tantalum niobium carbide TaNbC<sub>2</sub> in P-6m2 / DFT-PBE / V/N 12 A^3/atom
rhenium cobalt boride ReCoB in Pnma / SevenNet-l3i5 (machine-learned potential) / V/N 10 A^3/atom [experiment: volume = 9.94 Å³/atom (diffraction)]
NaPdPb in Fmmm / PET-OMat-S (machine-learned potential) / V/N 23 A^3/atom
hafnium zirconium nitride HfZrN<sub>2</sub> in P2/m / DFT-PBEsol / V/N 12 A^3/atom
rock-salt LaAs in Fm-3m / DFT-r2SCAN / V/N 30 A^3/atom [experiment: volume = 29.09 Å³/atom (diffraction)]
potassium mercury arsenide KHgAs in P6<sub>3</sub>/mmc / DFT-r2SCAN / V/N 30 A^3/atom [experiment: volume = 29.24 Å³/atom (diffraction)]
Bi<sub>4</sub>Te<sub>2</sub>Se in R-3m / DFT-PBEsol / V/N 32 A^3/atom
Ir2Cu in I4/mcm / PET-MAD-S 1.6 (machine-learned potential) / V/N 14 A^3/atom